DFT results

Task: estimate the r²SCAN+U result for Cu₂Ni₄(TeO₆)(TeO₃)₂ (P1̄).
Answer: total magnetic moment per atom 0.00 Bohr magnetons per atom

Task: estimate the r²SCAN result for RhPd₃Si₂ (Pmc2₁).
Answer: total magnetic moment per atom 0.00 Bohr magnetons per atom

Task: estimate the r²SCAN result for LiCa₃RuO₆ (R3̄c).
Answer: total magnetic moment per atom 0.00 Bohr magnetons per atom

Task: estimate the r²SCAN result for Ba₅Mo₄SbO₈F₂₁ (P1).
Answer: total magnetic moment per atom 0.00 Bohr magnetons per atom

Task: estimate the r²SCAN result for TaVB₂ (Pmc2₁).
Answer: total magnetic moment per atom 0.00 Bohr magnetons per atom

Task: estimate the r²SCAN result for NiRe₂O₆ (P4₂/mnm).
Answer: total magnetic moment per atom 0.00 Bohr magnetons per atom

Q: What does r²SCAN+U give for Co3Al2O6 (C2/m)?
A: The total magnetic moment per atom is 0.00 Bohr magnetons per atom.

Task: estimate the r²SCAN+rVV10 result for GaVI₂Br (Cmcm).
Answer: total magnetic moment per atom 0.00 Bohr magnetons per atom

Q: What does DFT-LDA give for Co₃Ni₃GeP₂ (P6̄2m)?
A: The total magnetic moment per atom is 0.00 Bohr magnetons per atom.

Q: What does r²SCAN give for AgIrO₂ (R3̄m)?
A: The total magnetic moment per atom is 0.00 Bohr magnetons per atom.

Q: What does r²SCAN+rVV10 give for Lu3RhS6 (Fdd2)?
A: The total magnetic moment per atom is 0.00 Bohr magnetons per atom.

Q: What does GGA-PBEsol give for Ag (C2/m)?
A: The total magnetic moment per atom is 0.00 Bohr magnetons per atom.

Task: estimate the r²SCAN result for CeRhPd₆ (P4/mmm) (remark: the magnetic order is undecided).
Answer: total magnetic moment per atom 0.12 Bohr magnetons per atom

Q: What does r²SCAN give for Zn₃Ti₂Se₃S₄ (P3̄)?
A: The total magnetic moment per atom is 0.00 Bohr magnetons per atom.

Q: What does r²SCAN give for K2La(NO3)5·2H2O (Fdd2)?
A: The total magnetic moment per atom is 0.00 Bohr magnetons per atom.

Task: estimate the r²SCAN+rVV10 result for ordered CsTe₀.₇₅Se₀.₂₅ (P2/m).
Answer: total magnetic moment per atom 0.00 Bohr magnetons per atom

Task: estimate the r²SCAN result for Zr₁₆O₇N₁₇ (P1).
Answer: total magnetic moment per atom 0.00 Bohr magnetons per atom

Task: estimate the r²SCAN result for Ti₂GeN₄ (Fd3̄m).
Answer: total magnetic moment per atom 0.00 Bohr magnetons per atom

Task: estimate the r²SCAN result for Zr₄BN (P4₁22).
Answer: total magnetic moment per atom 0.00 Bohr magnetons per atom

Q: What does r²SCAN give for Ni3Pd (Pmma)?
A: The total magnetic moment per atom is 0.67 Bohr magnetons per atom.
Experiment gives Ni0.75Pd0.25 (alloy, Fm-3m) a saturation moment per atom of 0.59 μB.

Task: estimate the r²SCAN result for BaZr4Ru2Bi2 (P4/mmm).
Answer: total magnetic moment per atom 0.00 Bohr magnetons per atom

Q: What does r²SCAN give for Zr₂Be₄H₃ (P6/mmm)?
A: The total magnetic moment per atom is 0.00 Bohr magnetons per atom.

Task: estimate the r²SCAN result for Nb₆AlBi (Pmma).
Answer: total magnetic moment per atom 0.00 Bohr magnetons per atom

Task: estimate the HSE06+D3 result for Rb₁₂As₄Se₁₁ (P1).
Answer: total magnetic moment per atom 0.00 Bohr magnetons per atom